Simulation summary

epsilon-cobalt monosilicide, -0.5% (001) biaxial strain
functional: PBEsol
atomic volume: 10.6 Å³/atom

zinc-blende cupric oxide
functional: PBEsol
elastic stiffness constant C44: 35.31 GPa
Poisson's ratio (Voigt–Reuss–Hill average): 0.443
experimental value: CuO (C2/c): Poisson's ratio 0.31 (polycrystal, measured elastic data extrapolated to full density)

trigonal TiWN (P3m1)
functional: PET-OMat-S (machine-learned potential)
remark: without LO-TO splitting
highest Γ-point phonon frequency: 563 cm⁻¹

monoclinic Hf3Ti3CN5 (P2/m)
functional: PET-MAD-S 1.6 (machine-learned potential)
K_0: 237 GPa

triclinic Li4AlGa3O8 (P1), +2.4% (001) biaxial strain
functional: HSE06@PBE
calculated bandgap energy: 5.33 eV

Hf3TiS8 (P2/m), +0.75% biaxial strain in the (001) plane
functional: PBE+D3(BJ)
m_h* (harmonic average over directions): 0.594 mₑ
total energy per atom referenced to zero strain: 1.105 meV atom⁻¹
mean in-plane stress σ_∥ (positive = tensile): 1.258 GPa

aluminum arsenide
functional: GFN1-xTB (tight binding)
atomic volume: 21.7 Å³/atom
experimental value: volume 22.67 Å³/atom (diffraction)

monoclinic In2Ga3AlP6 (Cm)
functional: PET-OMat-S (machine-learned potential)
modulus of rigidity (Hill average): 41.12 GPa
VRH Young's modulus: 102.9 GPa
Poisson's ratio (Voigt–Reuss–Hill average): 0.251
empirically predicted hardness H_V: 6.208 GPa
speed of sound (longitudinal, polycrystalline): 5.572 km/s
v_t (polycrystal): 3.212 km/s

monoclinic Pt2PdNiGe4 (Pm)
functional: PBEsol
atomic volume: 15.4 Å³/atom

tetragonal W3MoGe3Si5 (P4mm), +1.2% (001) biaxial strain
functional: PBEsol
cell parameter a: 3.278 Å
c: 15.86 Å
crystallographic density D_x: 9.801 g/cm³
⟨d_NN⟩: 2.599 Å
shortest Si–X distance (X in the first shell): 2.569 Å
largest Si–ligand distance in the first coordination shell: 2.705 Å

orthorhombic HfTi3N4 (Cmmm), +2% (100) biaxial strain
functional: r2SCAN
near-Fermi-level density of states (DOS, window half-width ≈ 0.2 eV): 0.419 states/eV per atom
total energy per atom referenced to zero strain: 14.02 meV atom⁻¹
mean in-plane stress σ_∥ (positive = tensile): 11.07 GPa

Y2VP2O2 (P-6m2), at 2.5 GPa
functional: PBE
cell parameter a: 3.808 Å
c: 9.595 Å
crystallographic density D_x: 4.447 g/cm³
⟨d_NN⟩: 2.246 Å
average distance from the P site to its first coordination shell: 2.694 Å